Computed values

| formula | symmetry | case | method | remark | result | experiment |
|---|---|---|---|---|---|---|
| Ta3In | P4/mmm | - | LDA | - | electronic DOS in a window of about ±0.2 eV centered on the Fermi energy 0.574 states/eV per atom; mean carrier speed at the Fermi energy 3.559 10⁵ m/s | - |
| AlB2-type MgB2 | - | +1.5% uniaxial strain along [11-20] | PBEsol | - | cell volume per atom 10 Å^3/atom | unstrained MgB2 (P6/mmm): volume 9.68 Å³/atom (diffraction) |
| rhombohedral Ba3Sb2O8 | R-3m | - | PBEsol | - | theoretical minimum direct band gap 2.855 eV | - |
| ScNi2Ga2 | I4/mmm | - | SevenNet-0 (machine-learned potential) | doubtful: the cell is unstable against strain in DFT | c11 94.05 GPa; c12 114.7 GPa; c13 106.1 GPa; c33 138.1 GPa; c44 23.98 GPa | - |
| tetragonal ordered ZrTa0.5Nb0.5Ge | P-4m2 | - | PBEsol | - | electronic DOS in a window of about ±0.2 eV centered on the Fermi energy 0.396 states/eV per atom; Hill shear modulus 52.19 GPa; Hill-averaged Young's modulus 141.3 GPa; c11 201.8 GPa; c12 195.8 GPa; c13 81.99 GPa | - |
| MgRuO4Cl | C2/m | - | SevenNet-l3i5 (machine-learned potential) | - | bulk modulus B0 16 GPa | - |
| trigonal Ba3HfZr2O9 | P-3m1 | +2.25% shear strain between [0001] and [11-20] | MACE-MPA-0 (machine-learned potential) | - | lowest q = 0 optical phonon frequency ν_opt (minus sign if imaginary) 80.98 1/cm | - |
| rhombohedral Sr2AgSb | R-3m | - | HSE06 | doubtful: it includes the strain energy of another functional's geometry | heat of formation -0.8 eV per atom | - |
| monoclinic SnPbSi2CGe3 | Cm | - | PBEsol | - | electronic DOS in a window of about ±0.4 eV centered on the Fermi energy 0.162 states/eV per atom; frequency of the highest optical mode at Γ in the computed cell 664.2 1/cm; formation energy referenced to the Cm phases of Sn2Si2CGe3 and Pb2Si2CGe3 16.05 meV atom⁻¹ | - |
| zinc blende Si0.5Ge0.5 | F-43m | at 4.5 GPa | GFN1-xTB (tight binding) | - | theoretical bandgap energy 0.2 eV | Si0.5Ge0.5 (alloy, amorphous): optical gap 1.43 eV (film, hydrogenated a-Si,Ge:H, about 50 at.% Ge, magnetron sputtered, Tauc plot) |
| orthorhombic RbAuSeS | Pmc21 | - | r²SCAN | - | mean electronic dielectric constant ε∞ 6.192; orientationally averaged refractive index in the long-wavelength limit 2.488 | - |
| ScZn3InO6 | R3m | - | PBEsol | - | cell volume per atom 12 Å^3/atom | - |